Calculated properties

DFT-LDA predicts that ZrSi3O8 (P2/m) has a crystallographic density Dx of 4.740 g/cm3, an avg. NN distance rNN of 1.806 Å, a lattice parameter a of 4.308 Å, a lattice parameter b of 2.801 Å, a cell length c of 8.810 Å and a β (conventional cell) of 90.10 deg.

r2SCAN meta-GGA predicts that BeZn₂SSe₂ (P3m1) has a crystallographic density Dx of 4.577 g/cm3, an avg. NN distance rNN of 2.308 Å, a lattice parameter a of 3.826 Å, a cell length c of 9.440 Å and a mean bond length between the Be site and its 4 nearest neighbours of 2.270 Å.

Experimentally, unstrained SrF2 (fluorite, Fm-3m) has a density of 4.24 g/cm³. DFT (PBEsol) gives cubic strontium fluoride (Fm3̄m) (+1% equibiaxial strain in (110)) a crystallographic density Dx of 4.321 g/cm3, an avg. NN distance rNN of 2.493 Å, a minimum distance from F to its nearest neighbors of 2.493 Å, a longest F–X distance (X = first-shell neighbor) of 2.513 Å and a lattice strain perpendicular to the (110) planes of -0.844 %.

DFT (PBEsol) predicts that ZrTaWC₃ (P3̄m1) (P3̄m1-type order, 0% pairs of dissimilar atoms) has a crystallographic density Dx of 12.16 g/cm3, an avg. NN distance rNN of 2.221 Å, a lattice parameter a of 3.165 Å and a cell length c of 15.49 Å.

DFT (PBEsol) predicts that W₂CSi (R3̄m) has a crystallographic density Dx of 13.42 g/cm3, an avg. NN distance rNN of 2.261 Å, a lattice parameter a of 2.943 Å, a cell length c of 20.18 Å and a mean bond length between the W site and its 3 nearest neighbours of 2.112 Å.

DFT (PBE) predicts that CdAg₂Ge (Fm3̄m) has a crystallographic density Dx of 8.594 g/cm3, an avg. NN distance rNN of 2.930 Å, a lattice parameter a of 6.766 Å and a mean bond length between the Cd site and its 8 nearest neighbours of 2.930 Å.

DFT (PBEsol) gives Ca₅As₃H (P6₃/mcm) a crystallographic density Dx of 3.551 g/cm3, an avg. NN distance rNN of 2.812 Å, a lattice parameter a of 8.391 Å, a cell length c of 6.537 Å and a mean first-shell distance at the Ca site of 3.148 Å.

DFT (PBE) gives ordered In₀.₂₅Sc₀.₅Al₀.₂₅N (P3m1) a crystallographic density Dx of 4.296 g/cm3, an avg. NN distance rNN of 2.037 Å, a lattice parameter a of 3.443 Å, a cell length c of 10.83 Å and a mean bond length between the Sc site and its 4 nearest neighbours of 2.090 Å.

DFT (PBEsol) predicts that Si2Ge (P63/mmc) has a crystallographic density Dx of 4.495 g/cm3, an avg. NN distance rNN of 2.622 Å, a lattice parameter a of 4.577 Å, a cell length c of 5.245 Å and a mean first-shell distance at the Si site of 2.861 Å.

DFT (PBE) predicts that ordered Sn₁.₅Ge₁.₅P₄ (R3̄m) has a crystallographic density Dx of 4.392 g/cm3, an avg. NN distance rNN of 2.484 Å, a lattice parameter a of 7.646 Å, a cell length c of 18.41 Å and a mean first-shell distance at the P site of 2.566 Å.

DFT (PBEsol) predicts that KTa₃O₈ (Pmmn) has a crystallographic density Dx of 6.322 g/cm3, an avg. NN distance rNN of 1.934 Å, a lattice parameter a of 3.818 Å, a lattice parameter b of 8.950 Å, a cell length c of 10.91 Å and a mean bond length between the K site and its 5 nearest neighbours of 2.701 Å.

In experiments on CaCl2 (Pnnm), the density is 2.15 g/cm³ (hydrophilite) and a = 6.261, b = 6.429, c = 4.167 Å (298 K, X-ray powder diffraction, on the paper's own axes). DFT (PBEsol) gives orthorhombic calcium chloride (Pnnm) a crystallographic density Dx of 2.221 g/cm3, an avg. NN distance rNN of 2.716 Å, a lattice parameter a of 6.296 Å, a lattice parameter b of 6.382 Å, a cell length c of 4.130 Å and a mean bond length between the Cl site and its 3 nearest neighbours of 2.718 Å.

PBE+D3(BJ) gives ordered GaSe₀.₇₅S₀.₂₅ (P6̄m2) a crystallographic density Dx of 4.814 g/cm3, an avg. NN distance rNN of 2.435 Å, a lattice parameter a of 3.727 Å and a cell length c of 31.41 Å.

PBE+D3(BJ) gives TaMoS₂Te₂ (P6̄m2) a crystallographic density Dx of 7.859 g/cm3, an avg. NN distance rNN of 2.593 Å, a lattice parameter a of 3.365 Å, a cell length c of 12.84 Å and a mean bond length between the Ta site and its 6 nearest neighbours of 2.484 Å.

DFT (PBEsol) gives W₄Ti (R3̄m) a crystallographic density Dx of 16.70 g/cm3, an avg. NN distance rNN of 2.706 Å, a lattice parameter a of 4.438 Å, a cell length c of 13.70 Å and a mean bond length between the Ti site and its 8 nearest neighbours of 2.740 Å.

DFT (PBE) gives VCo₂Ge (Fm3̄m) a crystallographic density Dx of 8.350 g/cm3, an avg. NN distance rNN of 2.498 Å, a lattice parameter a of 5.770 Å and a mean bond length between the Ge site and its 8 nearest neighbours of 2.498 Å.

r2SCAN meta-GGA gives ordered Zr₀.₅Hf₀.₅Si₀.₅Ge₀.₅ (Pmm2) a crystallographic density Dx of 8.326 g/cm3, an avg. NN distance rNN of 2.715 Å, a lattice parameter a of 3.925 Å, a lattice parameter b of 7.528 Å, a cell length c of 5.001 Å and a mean bond length between the Hf site and its 12 nearest neighbours of 3.001 Å.

DFT (PBEsol) gives sodium hexafluoroantimonate(V) (NaSbF₆) (Fm3̄m) (uniaxial strain ε = +0.8% along [110]) a crystallographic density Dx of 2.866 g/cm3, an avg. NN distance rNN of 1.958 Å, a minimum distance from F to its nearest neighbors of 1.909 Å, a longest F–X distance (X = first-shell neighbor) of 1.909 Å and an average strain perpendicular to the loading direction of -0.309 %.

DFT (PBEsol) gives ordered Sn₀.₅Ge₃.₅Hf₃ (C2/m) a crystallographic density Dx of 10.85 g/cm3, an avg. NN distance rNN of 2.735 Å, a lattice parameter a of 13.38 Å, a lattice parameter b of 5.018 Å, a cell length c of 9.830 Å and a β (conventional cell) of 128.1 deg.

DFT (PBEsol) predicts that TiAuAg₂ (P4/mmm) has a crystallographic density Dx of 11.38 g/cm3, an avg. NN distance rNN of 2.801 Å, a lattice parameter a of 3.366 Å, a cell length c of 5.930 Å and a mean bond length between the Ag site and its 14 nearest neighbours of 2.988 Å.

When MgO (Fm-3m) is measured, the density is 3.584 g/cm³ (X-ray diffraction). DFT (PBE) predicts that h-MgO (P63/mmc) has a crystallographic density Dx of 2.954 g/cm3, an avg. NN distance rNN of 2.031 Å, a lattice parameter a of 3.517 Å, a cell length c of 4.230 Å and a minimum Mg–neighbor distance d_min of 2.031 Å.

In the lab, AgTaO3 (perovskite type) shows a density of 9.244 g/cm³ (X-ray cell volume). DFT (PBE) predicts that cubic silver tantalate has a crystallographic density Dx of 8.766 g/cm3, an avg. NN distance rNN of 2.163 Å, a lattice parameter a of 3.996 Å and a mean bond length between the Ag site and its 12 nearest neighbours of 2.825 Å.

DFT (PBE) gives ordered EuHg₀.₅Cd₀.₅ (Fm3̄m) a crystallographic density Dx of 8.598 g/cm3, an avg. NN distance rNN of 3.382 Å, a lattice parameter a of 7.811 Å and a mean bond length between the Cd site and its 8 nearest neighbours of 3.382 Å.

In experiments on BiNi (P63/mmc), a = 4.07, c = 5.33 Å (anti-NiAs type, 298 K). DFT (PBEsol) predicts that NiAs-type BiNi has a crystallographic density Dx of 11.78 g/cm3, an avg. NN distance rNN of 2.642 Å, a lattice parameter a of 4.105 Å, a cell length c of 5.169 Å and a mean bond length between the Ni site and its 8 nearest neighbours of 2.671 Å.

DFT (PBEsol) predicts that MoRuSi (F4̄3m) has a crystallographic density Dx of 7.850 g/cm3, an avg. NN distance rNN of 2.491 Å, a lattice parameter a of 5.754 Å and a mean bond length between the Ru site and its 8 nearest neighbours of 2.491 Å.

PBE+D3(BJ) gives TaSnS₂Se₂ (P6̄m2) a crystallographic density Dx of 6.698 g/cm3, an avg. NN distance rNN of 2.604 Å, a lattice parameter a of 3.500 Å, a cell length c of 12.19 Å and a mean bond length between the Sn site and its 6 nearest neighbours of 2.594 Å.

DFT (PBE) predicts that Cu3HgC (Pm-3m) (+2.4% biaxial strain in the (001) plane) has a crystallographic density Dx of 10.10 g/cm3, an avg. NN distance rNN of 2.177 Å, a minimum distance from Cu to its nearest neighbors of 1.968 Å, a longest Cu–X distance (X = first-shell neighbor) of 2.052 Å and a lattice strain perpendicular to the (001) planes of -1.835 %.

r2SCAN meta-GGA predicts that Ta3Si5C8 (P-4) has a crystallographic density Dx of 6.866 g/cm3, an avg. NN distance rNN of 1.931 Å, a lattice parameter a of 4.585 Å, a cell length c of 8.967 Å and a mean bond length between the Ta site and its 4 nearest neighbours of 2.083 Å.

DFT (PBE) predicts that NbWCN (Pmm2) has a crystallographic density Dx of 11.70 g/cm3, an avg. NN distance rNN of 2.212 Å, a lattice parameter a of 2.861 Å, a lattice parameter b of 2.945 Å, a cell length c of 5.102 Å and a mean bond length between the W site and its 6 nearest neighbours of 2.209 Å.

DFT (PBE) predicts that Ti2Pd2AlP (R3m) has a crystallographic density Dx of 5.893 g/cm3, an avg. NN distance rNN of 2.540 Å, a lattice parameter a of 4.170 Å, a cell length c of 20.57 Å and a mean bond length between the Pd site and its 8 nearest neighbours of 2.560 Å.

r2SCAN meta-GGA gives HfGeSi2O8 (P3m1) a crystallographic density Dx of 2.911 g/cm3, an avg. NN distance rNN of 1.653 Å, a lattice parameter a of 5.557 Å, a cell length c of 9.284 Å and a mean bond length between the Hf site and its 4 nearest neighbours of 1.906 Å.

In the lab, NaSbO3 (brizziite, R-3) shows a density of 4.82 g/cm³ (specific gravity). r2SCAN meta-GGA predicts that sodium antimonate (NaSbO₃) (Pm3̄m) has a crystallographic density Dx of 5.390 g/cm3, an avg. NN distance rNN of 2.112 Å, a lattice parameter a of 3.901 Å and a minimum Na–neighbor distance d_min of 2.759 Å.